DFT results

With DFT-PBEsol, we obtain for Co2LuB2 (No. 70) a wavenumber of the lowest-lying optical phonon at the Brillouin zone centre (negative if imaginary) of 89.47 cm^-1. With BEEF-vdW, we obtain for GeBi4Te7 (No. 164) ([1-100]–[0001] shear strain: +4.5%) a calculated band gap of 0.66 eV. In the lab, unstrained GeBi4Te7 (P-3m1) shows a band gap of 0.21 eV (powder, temperature dependence of resistivity in the intrinsic region). Calculations on ordered In0.6Ga0.4P0.8Sb0.2 (No. 160) ((0001) in-plane biaxial strain of +0.8%) with N12 yield a volume of 24.9 A^3/atom. With DFT-PBEsol, we obtain for NbTaW4 (Cmmm) a speed of sound (longitudinal, polycrystalline) of 5.093 km s⁻¹, a vt (polycrystal) of 2.709 km s⁻¹ and a θD^el of 356.0 K. With DFT-PBEsol, we obtain for Rh3Cu (No. 123) a volume of 13.0 A^3/atom. Calculations on Pb3Zn2S3Se2 (No. 166) with r2SCAN+SOC (remark: doubtful: the gap is so narrow that the bands may be crossed or inverted) yield a calculated band gap of 0.06 eV. Calculations on SrPbSn2O6 (R3) (+0.8% uniaxial strain along [0001]) with DFT-r2SCAN yield an average transverse strain of -0.176 %. With TPSS, we obtain for L10 IrV ([110]–[001] shear strain: +5.4%) a calculated band gap of 0.00 eV.